First-principles data

At the r²SCAN level, LaMg₃Rh (P2₁/m) shows a L* of 82, an a* of 0.00, a b* value of 4 and a CIELAB chroma C* of 4.
According to r²SCAN+rVV10, RbSe₂Br₆ (C2/c) has a convex hull distance ΔE_hull of 117 meV/atom, a cohesive energy per atom of 2.16 eV atom⁻¹ and a density of 3.55 g/cm³.
At the r²SCAN level, Sc₆Zn₂₃Ge (Fm3̄m) shows an EFG Vzz (Sc) of 0.26 ×10²¹ V/m², an EFG asymmetry parameter η at the Sc site of 0.00, an abs(CQ) for Sc of 1.40 MHz, a highest pure quadrupole resonance frequency of scandium of 0.299 MHz and an EFG Vzz (Ge) of 0.00 ×10²¹ V/m².
According to r²SCAN, FeRhGe (P4/nmm) has a number of 4p electrons per germanium atom in filled states of 2.9 and a barycentre of the filled part of the Ge 4p band referenced to the Fermi energy of -4.54 eV.
According to r²SCAN+rVV10, Rb₄AgI₅ (I4) has an EFG Vzz (Rb) of -1.76 ×10²¹ V/m², an EFG asymmetry parameter η at the Rb site of 0.83, an abs(CQ) for Rb of 5.69 MHz, a highest pure quadrupole resonance frequency of rubidium of 3.16 MHz, an EFG Vzz (Ag) of -0.22 ×10²¹ V/m² and an EFG asymmetry parameter η at the Ag site of 0.00.
According to r²SCAN+rVV10, C2H16B9N (P21) has an average volume per atom of 8.5 A^3/atom. Experiment gives it a volume of 8.97 Å³/atom (293 K, diffraction).
At the r²SCAN+rVV10 level, C₂HK₅N₄ (P4/ncc) shows a m*_DOS (electrons) of 6.7 m₀, a CB effective density of states at room temperature of 4.4e+20 cm^-3, an energy separation to the next conduction band of 0.00 eV, a hole effective mass mh* of 5.9 m₀, a m*_DOS,h of 8.6 m₀ and a Nv at room temperature of 6.3e+20 cm^-3.
According to r²SCAN+rVV10, C₈H₄Br₆ (C2/c) has a ⟨V_Bader⟩(C) of 9.7 Å3, a ⟨V_Bader⟩(H) of 5.9 Å3 and a ⟨V_Bader⟩(Br) of 33.8 Å3.